Calculated properties

| compound | symmetry | system | method | remark | highest zone-center phonon [cm-1] | measured |
|---|---|---|---|---|---|---|
| Si | C2/m | under uniaxial strain of +3.6% in the [100] direction, other dimensions fixed | GFN1-xTB (tight binding) | without LO-TO splitting | 444 | unstrained Si (Fd-3m): highest zone-centre phonon 520 cm⁻¹ (Raman scattering) |
| LiBiTeO₆ | Imma | - | PET-MAD-S 1.6+D3(BJ) (machine-learned potential) | without LO-TO splitting | 842 | - |
| MnAgP | P-62m | - | MACE-MPA-0 (machine-learned potential) | not the ground state; without LO-TO splitting | 283 | - |
| MgW | Cmmm | (010) biaxial strain, ε = -1% | GGA-PBEsol | without LO-TO splitting | 306 | - |
| CdHgTe₂ | P3m1 | - | PET-OMAD-S (machine-learned potential) | without LO-TO splitting | 143 | - |
| hcp Co | P63/mmc | - | r²SCAN | without LO-TO splitting | 120 | - |
| HfSnO₄ | Cmmm | +1% [001] uniaxial strain | GGA-PBE | without LO-TO splitting | 736 | - |
| PbMoO₅ | Amm2 | - | GGA-PBEsol | without LO-TO splitting | 906 | - |
| AlWMo | I4mm | - | GGA-PBEsol | without LO-TO splitting | 344 | - |
| AuCl | P42/ncm | - | MACE-MPA-0+D3(BJ) (machine-learned potential) | without LO-TO splitting | 331 | - |
| LiBSe₂ | P3m1 | - | GGA-PBE | without LO-TO splitting | 757 | - |
| AlNbO₄ | P2₁ | - | MACE-MPA-0 (machine-learned potential) | without LO-TO splitting | 798 | - |
| In₂Ga₂SSe₃ | P3m1 | -2% [11-20] uniaxial strain | PBE+D3(BJ) | without LO-TO splitting | 297 | - |
| InN | F-43m | under uniaxial strain of +3% in the [110] direction, other dimensions fixed | GGA-PBEsol | without LO-TO splitting | 436 | InN (F-43m): highest zone-centre phonon 457 cm⁻¹ (film, Raman scattering) |
| BaSrRu2O6 | Imm2 | - | SevenNet-0 (machine-learned potential) | without LO-TO splitting | 518 | - |
| Sc₂GaN₃ | P-3m1 | under biaxial strain of -2.25% in the (0001) plane, other dimensions fixed | GGA-PBE | without LO-TO splitting | 668 | - |